Computed values

Crystal, Symmetry, Case, Functional, Result, experiment
tetragonal Al2 Ni1 Ta1, I-4m2, "uniaxially strained by -4.5% along [001], zero transverse strain", SCAN, electronic DOS in a window of about ±0.2 eV centered on the Fermi energy 0.719 states/eV per atom; average Fermi velocity 3.301 10⁵ m/s, -
tetragonal N1 Se1 Zr2, P4/mmm, -, MS2, electronic DOS in a window of about ±0.2 eV centered on the Fermi energy 0.589 states/eV per atom; average Fermi velocity 7.190 10⁵ m/s, -
tetragonal Ba1 Mg1 O4 V1, I4mm, -, LDA, electronic DOS in a window of about ±0.2 eV centered on the Fermi energy 0.482 states/eV per atom; spin polarization near E_F 74.00 %; largest atomic spin magnetic moment 0.458 μB, -
rhombohedral Hf2 Mg1 O6 Zn1, R3, biaxially strained by +1% in the (11-20) plane, r2SCAN, out-of-plane strain normal to (11-20) -0.798 %, -
bixbyite indium oxide, Ia-3, -, CHGNet 0.3.0 (machine-learned potential), volume per atom 13.6 Å3/atom, volume = 12.94 Å³/atom (diffraction)
hexagonal ordered Si0.5Ge0.5, P6_3/mmc, -, PBEsol, electronic DOS in a window of about ±0.2 eV centered on the Fermi energy 0.364 states/eV per atom; polycrystalline shear modulus in the Voigt-Reuss-Hill approximation 27.72 GPa; modulus of elasticity (Hill average) 74.75 GPa; total energy with respect to the Imm2 structure 253.3 meV/atom, -
tetragonal Hf1 O8 Ti2 Zr1, I-4, biaxially strained by +2.4% in the (001) plane, HSE06, calculated E_gap 4.61 eV, -
rhombohedral Mg1 S1 Sn1 Te1, R3m, biaxially strained by -1% in the (0001) plane, rev-vdW-DF2, E_strain 1.400 meV/atom; average in-plane stress (tensile positive) -0.867 GPa, -